Simulation summary

ZnMgO<sub>2</sub> (R3m); r2SCAN+rVV10; formation enthalpy: -2.26 eV atom⁻¹
HfZrTi2O8 (Imm2), (010) surface, 10.1 Å film; GGA-PBE; calculated energy band gap: 1.76 eV
NaMgAs (P4/nmm), (001) surface, 14.2 Å film; rev-vdW-DF2; conduction band minimum below the vacuum level: 2.27 eV
AlGa<sub>2</sub>In<sub>2</sub>As<sub>5</sub> (R3m), neutral indium on the arsenic site (In<sub>As</sub>) (next to 1 Al and 3 In), 40-atom simulation cell; r2SCAN+D3(BJ) (remark: doubtful); net spin magnetisation per cell: 0.222 Bohr magnetons; largest local magnetic moment (spin contribution): 0.017 Bohr magnetons
BaSrF2Cl2 (Imma), S substituting for Cl (9-fold site), 1 in 8; MACE-MPA-0 (machine-learned potential); energy of substitution: 2.64 eV
Cu<sub>2</sub>NiCo<sub>2</sub> (Immm), (001) surface, 12.4 Å thick film; LDA; total magnetic moment per atom: 0.73 μB/atom
Zn<sub>3</sub>Cd<sub>2</sub>Mg<sub>3</sub>Se<sub>8</sub> (Cmm2), neutral magnesium monovacancy (V<sub>Mg</sub>) (site 2 of 2), 32-atom simulation cell; GGA-PBEsol (remark: doubtful: the moment doesn't fit the electron count, so bands are partly filled on this k-mesh); net spin magnetisation per cell: 0.559 Bohr magnetons; largest local magnetic moment (spin contribution): 0.049 Bohr magnetons
Zr<sub>2</sub>Hf<sub>2</sub>C<sub>3</sub>N (R-3m), carbon-site boron (B<sub>C</sub>) (next to 3 Hf and 3 Zr), 1-in-12 replacement; GGA-PBEsol; DOS within ~0.4 eV of E<sub>F</sub>: 0.161 states/eV per atom
Hf3As2S3 (P-62m); revPBE; DOS within ~0.4 eV of E<sub>F</sub>: 0.170 states/eV per atom
Sn<sub>5</sub>MgO<sub>6</sub> (Cm), neutral tin monovacancy (V<sub>Sn</sub>) (site 5 of 5), 36-atom simulation cell; HSE06+D3(BJ)-ATM; calculated widest band gap in the vicinity of the Fermi level: 1.126 eV; calculated energy separation between the highest filled and lowest empty states: 0.000 eV
rock salt TaC (Fm-3m), (001) surface, 9.0 Å thick film; revPBE; workfunction: 3.33 eV [measured: work function = 4.3 eV ((001) face, experiment quoted from Aizawa)]
Ta<sub>2</sub>InLuO<sub>8</sub> (P2); r²SCAN; total (electronic + ionic) dielectric constant: 17.9
PtTiSi (Pnma), (010) surface, 7.6 Å thick film; GGA-PBE; workfunction: 4.65 eV
Mg<sub>3</sub>Ag (P6<sub>3</sub>/mmc), (0001) surface, 12.2 Å thick film; GGA-PBE (remark: doubtful); DOS within ~0.2 eV of E<sub>F</sub>: 0.407 states/eV per atom
PbSn<sub>2</sub>Mg<sub>3</sub>S<sub>3</sub>Se<sub>3</sub> (Cm); GGA-PBE (remark: doubtful); m<sub>e</sub>*: 0.29 m₀
BN (P-6m2), 2D sheet, 1L nanosheet; non-SCC DFTB+LJ (tight binding) (remark: doubtful: it includes the strain energy of another functional's geometry); cleavage energy E<sub>cl</sub>: 0.54 J/m²
SnSi<sub>3</sub>Ge<sub>4</sub> (P-43m); LDA; G<sub>VRH</sub>: 54.05 GPa; polycrystalline Young's modulus (Hill): 131.3 GPa; formation energy referenced to the F-43m phases of SiGe and SnGe: 32.80 meV/atom
Al<sub>4</sub>PAs<sub>3</sub> (Pm); r²SCAN; formation enthalpy: -0.65 eV atom⁻¹
Mo<sub>4</sub>S<sub>3</sub>Se<sub>2</sub>Te<sub>3</sub> (Cm); r2SCAN+D3(BJ)-ATM; calculated energy band gap: 0.72 eV
Na3SbS4 (I-43m); r2SCAN+D3(BJ); direction-averaged optical dielectric constant: 4.366; polarization-averaged long-wavelength refractive index: 2.090; Δn (n<sub>e</sub> − n<sub>o</sub>): 0.000
Cd3MgZn2O6 (P31m), (10-10) surface, 15.2 Å film; LDA; calculated energy band gap: 0.74 eV
InAl<sub>5</sub>Sc<sub>2</sub>O<sub>12</sub> (R3); MACE-MPA-0 (machine-learned potential); formation enthalpy: -3.05 eV atom⁻¹
Al<sub>2</sub>ScYN<sub>4</sub> (R-3m); LDA; calculated widest band gap in the vicinity of the Fermi level: 0.471 eV; calculated energy separation between the highest filled and lowest empty states: 0.471 eV
Al (Fm-3m), (001) surface, 4.0 Å thick film; r2SCAN+D4; DOS within ~0.2 eV of E<sub>F</sub>: 0.489 states/eV per atom
GaIn<sub>2</sub>SeS<sub>3</sub> (P3m1), indium-site antimony (Sb<sub>In</sub>) (6-fold site), 1-in-8 replacement; LDA; energy of substitution: 1.33 eV
WGeSi (I4mm), (110) surface, 11.5 Å thick film; GGA-PBEsol; average nearest-neighbour interatomic distance: 2.551 angstrom; extent of the slab's atomic coordinates along the surface normal: 9.573 angstrom; shortest interatomic distance: 2.483 angstrom
Ge5C3 (Cm), (010) surface, 8.4 Å film; PET-OMat-S (machine-learned potential); specific surface energy: 0.29 J/m²
SiS<sub>2</sub>, (110) surface slab, ~10 Å thick, outermost S replaced by Se; GGA-PBE; ionization energy: 6.33 eV
VMnO<sub>4</sub> (Pmn2<sub>1</sub>), (100) surface, 7.2 Å thick film; WC (remark: doubtful: it includes the strain energy of another functional's geometry); specific surface energy: 1.11 J/m²
Ga2AlP2As (P3m1); PBE+D3 (remark: doubtful: it includes the strain energy of another functional's geometry); formation enthalpy: -0.45 eV atom⁻¹
SnHfSe<sub>4</sub> (P2/m), 2D sheet, layer count 2; LDA; workfunction: 6.07 eV
TaLiO<sub>3</sub> (C2/m); LDA; average volume per atom: 11.5 Å³ per atom [measured: TaLiO3 (R3c): volume = 10.57 Å³/atom (293 K, diffraction)]